Al₂Se₅ (C2/m), at p = 1.5 GPa
functional: HSE06+D3
cell volume per atom: 23.6 Å³ per atom

V₂Si₂O₇ (Fd-3m)
functional: rSCAN
cell volume per atom: 8.6 Å³ per atom

IrNi (Pm-3m)
functional: PBEsol
cell volume per atom: 12.2 Å³ per atom

HfWAg (P4/nmm)
functional: HSE06
cell volume per atom: 18.0 Å³ per atom

Sn3Si4Ge7 (R3m), R3m order with 43% unlike pairs
functional: PBEsol
cell volume per atom: 24.2 Å³ per atom

Ca₃Hf₂Te₇ (I4/mmm)
functional: MACE-MPA-0 (machine-learned potential)
cell volume per atom: 34.2 Å³ per atom

Sc₄SeO₂ (R-3m)
functional: PBEsol
cell volume per atom: 15.1 Å³ per atom

PdTa₂Se₆ (C2/m)
functional: rev-vdW-DF2
cell volume per atom: 21.8 Å³ per atom

Sc2MnTiO6 (R3)
functional: r2SCAN
cell volume per atom: 11.3 Å³ per atom

BaSr₂RhO₅ (Immm)
functional: PET-MAD-S 1.6 (machine-learned potential)
cell volume per atom: 15.1 Å³ per atom

Ti₂InGe (P4/mmm)
functional: MS1
cell volume per atom: 17.2 Å³ per atom

Ta₂Pd₂GeSi (Pmc2₁)
functional: MACE-MPA-0 (machine-learned potential)
cell volume per atom: 15.3 Å³ per atom

Mo₃S₄ (R-3), -1.5% uniaxial deformation along [1-100]
functional: PBEsol
cell volume per atom: 18.6 Å³ per atom
experiment: unstrained Mo3S4 (R-3): volume = 18.99 Å³/atom (diffraction)

Zr₄MoGa₃ (I4/mcm), at p = 4 GPa
functional: HSE12s
cell volume per atom: 18.2 Å³ per atom

Cd₂Hg₃Se₂TeS₂ (Pm), at p = 1.5 GPa
functional: SOGGA
cell volume per atom: 27.2 Å³ per atom

La₆CuAuAl₆Si₄ (P-62m)
functional: SevenNet-0 (machine-learned potential)
cell volume per atom: 22.3 Å³ per atom

KLiTlP (R3m)
functional: PET-OMAD-S (machine-learned potential)
cell volume per atom: 25.9 Å³ per atom

MgPbSSe (P-6m2), -0.8% biaxial strain in the (0001) plane
functional: LDA
cell volume per atom: 22.0 Å³ per atom

InBSb₂ (R3m)
functional: LDA
cell volume per atom: 25.1 Å³ per atom

KBaHgSb (P-43m)
functional: PBEsol
cell volume per atom: 34.6 Å³ per atom

Co₂NiRuAl₄ (Pmm2)
functional: HISS
remark: doubtful
cell volume per atom: 12.3 Å³ per atom

InGaTe₃ (Cmc2₁)
functional: r2SCAN+D3(BJ)
cell volume per atom: 32.2 Å³ per atom

BaPtNiAl₅ (Imm2)
functional: PBEsol
cell volume per atom: 18.7 Å³ per atom

Sc₂Ru₆B (Fm-3m)
functional: r2SCAN
cell volume per atom: 14.2 Å³ per atom